Calculated properties

pyrochlore Y$_{2}$Mn$_{2}$O$_{7}$ by HSE06 => largest site-resolved magnetic moment 2.69 μ_B, saturation magnetization 0.58 T, energy change from FM to the most stable non-FM ordering 5 meV per magnetic atom [experiment: saturation moment per atom = 0.4818 μB (powder, 5 K, magnetization versus field)]